Q: What does HSE06@PBE give for a Si(001) slab (hydrogen-terminated film, 8.2 Å thick)?
A: The calculated smallest direct gap is 2.164 eV.
Experimentally, bulk Si (Fd-3m) has a smallest direct gap of 3.4 eV (300 K).

Q: What does PBE0@PBE give for an ordered InP0.5As0.5(11-20) slab in P3m1, #156 (film 6.3 angstroms in thickness)?
A: The calculated smallest direct gap is 2.622 eV.

Task: estimate the HSE06@PBE result for a sheet of Ga4TeSe2S in P2/m (1 layer).
Answer: calculated smallest direct gap 2.182 eV

Task: estimate the PBEsol+D3(BJ) result for ordered GaSe0.25S0.75 in Cm, #8.
Answer: calculated smallest direct gap 1.371 eV

Task: estimate the HSE06@PBE result for InAlSe3 in R3c, #161.
Answer: calculated smallest direct gap 1.159 eV

Task: estimate the HSE06@PBE result for WZ InP.
Answer: calculated smallest direct gap 1.395 eV
When InP (P63mc) is measured, the band gap is 1.42 eV (nanostructure, 300 K, photoluminescence).

Q: What does HSE06@PBE give for a Ca3BN3(110) slab in P4/mmm, #123 (film 12.6 angstroms in thickness)?
A: The calculated smallest direct gap is 1.738 eV.

Task: estimate the HSE06@PBE result for an Au2O3(010) slab in Fdd2, #43 (film 9.6 angstroms in thickness) (remark: doubtful: the step to a band edge, which was taken from another method's bands, may not hold here).
Answer: calculated smallest direct gap 1.205 eV